Computed values

HSE06+D3 run on IPS (P3m1, trigonal) finished: cell volume per atom = 24.5 Å³/atom
PET-MAD-S 1.6 (machine-learned potential) run on In2Al3As5 (I-4m2), at 4 GPa finished: cell volume per atom = 23.6 Å³/atom
LDA run on Al2Pd (Fm-3m, cubic) finished: cell volume per atom = 16.6 Å³/atom
PBEsol+SOC run on AgLaYZn (F-43m, cubic) finished: cell volume per atom = 24.3 Å³/atom
r2SCAN run on AlO3Y (Imma, orthorhombic), -3% [100] uniaxial strain finished: cell volume per atom = 9.9 Å³/atom [experimental value: unstrained AlO3Y (P63/mmc): volume 12.34 Å³/atom (diffraction)]
HSE06 run on Ge4Sn2SiC (Pm) finished: cell volume per atom = 21.9 Å³/atom
HSE06 run on CGe3Si2SnTa (Cm, monoclinic) finished: cell volume per atom = 20.8 Å³/atom
rVV10 run on ordered ScBr0.5Cl2.5 (P1, triclinic) finished: cell volume per atom = 26.5 Å³/atom
HSE06 run on AgGa2NaTe4 (I-4, tetragonal), biaxial ε∥ = -0.75%, (001) plane finished: cell volume per atom = 32.5 Å³/atom
LDA run on ordered In0.5Ga0.5P0.25Sb0.75 (Cm, monoclinic), 1.5 GPa finished: cell volume per atom = 27.7 Å³/atom
PBEsol run on BaInZn3 (I4mm, tetragonal) finished: cell volume per atom = 23.0 Å³/atom
MACE-MPA-0 (machine-learned potential) run on In2IrMg4Ni (P-6m2, hexagonal) finished: cell volume per atom = 19.4 Å³/atom
HSE06 run on IrRh (R-3m) finished: cell volume per atom = 13.7 Å³/atom
r2SCAN run on GeTi (Cmcm, orthorhombic) finished: cell volume per atom = 17.9 Å³/atom
PBEsol run on Br6In2KSc (R3, rhombohedral) finished: cell volume per atom = 34.8 Å³/atom
PET-OMat-S (machine-learned potential) run on NiCu4Sn (F-43m) finished: cell volume per atom = 13.5 Å³/atom